formula  symmetry  case  method  remark  result  experiment
Cd5Zn2S6Se  R3m  neutral Cd antisite on the Zn site (next to 4 S), 42-atom host supercell  r2SCAN+D3(BJ)  -  computed widest gap in the density of states around E_F 1.650 eV; computed E_LUMO − E_HOMO 1.650 eV  -
Ag7Cu2  P-1  -  r²SCAN  -  ΔE_f 0.07 eV per atom  -
monoclinic CsSnCl3  P21/c  (001) facet, film 23.0 angstroms in thickness  GGA-PBEsol  -  EA 3.27 eV  CsSnCl3 (Pm-3m): electron affinity 3.47 eV (film, IPES aligned with DFT DOS)
InAl4PAs4  Cm  -  r²SCAN  -  ΔE_f -0.59 eV per atom  -
GaAlS3  Cmc21  two-dimensional structure, 2L  HSE06+D3  -  computed minimum direct energy gap 3.978 eV; orientationally averaged effective hole mass (harmonic average) 1.717 m_e  -
Mg3NiO4  Cmmm  -  SCAN  doubtful: it includes the strain energy of another functional's geometry  ΔE_f -2.66 eV per atom  -
Ni2AgZnF8  Cmmm  neutral Ag antisite on the Ni site, 24-atom supercell, referenced to the pure elements  GGA-PBEsol  not the ground state  formation energy 1.63 eV  -
L21 GdCu2In  -  -  GGA-PBEsol  -  density of states within about 0.2 eV of the Fermi energy 0.376 states/eV per atom; average band velocity magnitude at E_F 6.424 10⁵ m/s; near-E_F spin polarization -17.01 %; highest spin moment of any atom 6.987 μB  -
rock-salt InAs  Fm-3m  substitutional Ag impurity at the In site, on 1 of 16 sublattice sites  r²SCAN  -  density of states within about 0.4 eV of the Fermi energy 0.478 states/eV per atom  -
L10 AuCu  P4/mmm  Ag substituting for Au, 1 in 16  optB88-vdW  doubtful: it includes the strain energy of another functional's geometry  substitution energy E_sub 0.26 eV  -
Ce2Pd2Pb  P4/mbm  (100) facet, film 11.7 angstroms in thickness  HSEsol  doubtful: it includes the strain energy of another functional's geometry  surface energy per unit area 1.39 J m-2  -
Sc4IrCu2In  R-3m  -  r²SCAN  -  density of states within about 0.4 eV of the Fermi energy 0.588 states/eV per atom  -
CuHgInTe3  Cm  neutral Te self-interstitial, 36-atom supercell, referenced to the pure elements  OFR2  doubtful: it includes the strain energy of another functional's geometry  formation energy 1.53 eV  -
Ti3W4  Fmm2  (010) surface, 11.3 Å film  AM05  -  WF 4.12 eV  -
CdGa2O4  Ama2  Cl substituting for O (site 1 of 3), 1 in 24  GGA-PBEsol  -  substitution energy E_sub 1.73 eV  -
β-SrCN2  -  (11-20) facet, film 7.9 angstroms in thickness  N12-SX  -  computed minimum direct energy gap 3.682 eV  -